Computed values

LaN [R3m]
functional: r2SCAN+rVV10
volume per atom: 18.6 Å³/atom
experiment: LaN (Fm-3m): volume 18.50 Å³/atom (diffraction)

BaMgSe2 [Cmc21]
functional: r2SCAN+rVV10
volume per atom: 32.0 Å³/atom

Lu2O2IBr [P4/nmm]
functional: rev-vdW-DF2
volume per atom: 21.2 Å³/atom

Sr2NF [I4_1/amd]
functional: r2SCAN
volume per atom: 18.9 Å³/atom

Hf8TiSi7O32 [I-42m]
functional: r2SCAN+rVV10
volume per atom: 10.9 Å³/atom

KIO3 [Pc]
functional: r2SCAN
volume per atom: 17.8 Å³/atom
experiment: KIO3 (P1): volume 17.76 Å³/atom (diffraction)

Rh4H3 [Fd-3m]
functional: r2SCAN
volume per atom: 9.2 Å³/atom

Sc2PbC MAX phase
functional: r2SCAN
volume per atom: 18.8 Å³/atom